rhombohedral Bi (space group R-3m); rSCAN; volume 36.8 Å^3/atom [experimental value: volume = 35.38 Å³/atom (diffraction)]
stannite CFTS, +4.5% strain applied along the [110] axis; RPBE; magnetic moment per atom 0.49 μB per atom
Ni3Sn4 (space group C2/m); r2SCAN; mean density of states in a window of roughly ±0.2 eV centred on E$_{F}$ 0.391 states/eV per atom
Pt$_{2}$Bi$_{2}$Te$_{5}$ (space group P$\bar{3}$m1, trigonal); rev-vdW-DF2; ΔH$_{f}$ -0.21 eV/atom
BiVC$_{2}$ (space group R3m, rhombohedral); PET-OMat-S+D3(BJ) (machine-learned potential); frequency of the lowest Γ-point optical mode (negative values denote imaginary frequencies) 99.12 cm-1
MgCd$_{3}$Zn$_{2}$Te$_{6}$ (space group P3m1, trigonal); PET-OMat-S (machine-learned potential); volume 33.8 Å^3/atom
SrRu$_{2}$As$_{2}$ (space group I4/mmm, tetragonal), -2% strain applied along the [100] axis; SevenNet-0 (machine-learned potential); total energy per atom referenced to zero strain 2.039 meV atom⁻¹; σ (uniaxial, tension positive) -1.575 GPa
BiSbSe2Te, sheet, +1% uniaxial strain along a shortest lattice vector; PET-MAD-S 1.6+D3(BJ) (machine-learned potential); total energy per atom referenced to zero strain 0.532 meV atom⁻¹; σ$_{2D}$ (uniaxial, tensile positive) 0.555 N/m
Bi$_{4}$O$_{4}$TeSe (space group Cmmm, orthorhombic), +1% strain applied along the [010] axis; r2SCAN; lattice constant a 5.571 angstrom; b lattice parameter 12.68 angstrom; c-axis length 5.572 angstrom; D$_{calc}$ 9.335 g/cm3; average nearest-neighbour interatomic distance 2.543 angstrom; shortest Te–X distance (X in the first shell) 3.381 angstrom
Ge2Zn3As2O2 (space group I4/mmm); r2SCAN; mean density of states in a window of roughly ±0.2 eV centred on E$_{F}$ 0.060 states/eV per atom
L10 NiFe, +1.5% [001] uniaxial strain, lateral dimensions fixed; WC; mean density of states in a window of roughly ±0.2 eV centred on E$_{F}$ 0.660 states/eV per atom; average Fermi velocity 4.552 10⁵ m/s; near-E$_{F}$ spin polarization -40.58 %; largest single-site spin moment (m$_{max}$) 2.625 μB [experimental value: unstrained Fe0.5Ni0.5 (alloy, Fm-3m): ordered moment = 2.6 μB (for Fe, neutron diffraction and magnetometry)]
TiSTe, atomically thin sheet, in-plane ε$_{xx}$ = ε$_{yy}$ = -2%; RPBE; mean density of states in a window of roughly ±0.2 eV centred on E$_{F}$ 0.446 states/eV per atom; total energy per atom referenced to zero strain 8.594 meV atom⁻¹; average in-plane stress σ$_{2D}$ (+ tensile, − compressive) -1.438 N/m
AgSn (space group R-3m); r2SCAN; mean density of states in a window of roughly ±0.2 eV centred on E$_{F}$ 0.305 states/eV per atom
Ge$_{5}$Si (space group P$\bar{3}$m1, trigonal); PET-MAD-S 1.6 (machine-learned potential); isotropic shear modulus μ (Hill approximation) 39.78 GPa; VRH Young's modulus 99.66 GPa; C$_{11}$ 126.2 GPa; C$_{12}$ 41.59 GPa; C$_{13}$ 34.13 GPa; C$_{33}$ 132.1 GPa
K3RbSeTe4 (space group R3m); HSE06+D3(BJ); calculated band gap 1.25 eV
BaSrTi$_{2}$O$_{6}$ (BST50) (space group P4/mmm, tetragonal), biaxially strained by -0.75% in the (001) plane; PET-OMat-S (machine-learned potential); total energy per atom referenced to zero strain 1.483 meV atom⁻¹; average in-plane stress (σ$_{xx}$ + σ$_{yy}$)/2 (tensile > 0) -2.531 GPa
Cs$_{6}$AuCuO$_{2}$ (space group P$\bar{6}$m2, hexagonal); PBE+D3(BJ) (remark: doubtful: it includes the strain energy of another functional's geometry); ΔH$_{f}$ -0.55 eV/atom
PbSn (space group Pmma, orthorhombic); WC; mean density of states in a window of roughly ±0.2 eV centred on E$_{F}$ 0.186 states/eV per atom; average Fermi velocity 6.398 10⁵ m/s
CdZn$_{3}$Se$_{2}$Te$_{2}$ (space group Pm, monoclinic); r2SCAN; shortest Zn–X distance (X in the first shell) 2.467 angstrom; first-shell Zn bond distance (max.) 2.662 angstrom
SrCaTiZrO6 (space group F-43m), on the lattice of SrCaHfZrO6; r2SCAN; average nearest-neighbour interatomic distance 2.190 angstrom; average Ti-site bond length (6 nearest neighbors) 1.997 angstrom
2H-aluminum nitride, sheared by +2.4% between the [0001] and [1$\bar{1}$00] axes; HSE06; calculated band gap 5.37 eV [experimental value: unstrained AlN (adamantine, P63mc): band gap = 6.2 eV (300 K)]
Th2ZnN3 (space group Immm); r2SCAN; mean density of states in a window of roughly ±0.4 eV centred on E$_{F}$ 0.216 states/eV per atom
SrPbHf$_{2}$O$_{6}$ (space group P4/mmm, tetragonal); SevenNet-0+D3(BJ) (machine-learned potential); volume 14.0 Å^3/atom
ZrTi$_{7}$N$_{4}$ (space group Cm, monoclinic), biaxially strained by -1% in the (001) plane; PW91; mean density of states in a window of roughly ±0.4 eV centred on E$_{F}$ 0.533 states/eV per atom; total energy per atom referenced to zero strain 2.527 meV atom⁻¹; average in-plane stress (σ$_{xx}$ + σ$_{yy}$)/2 (tensile > 0) -3.095 GPa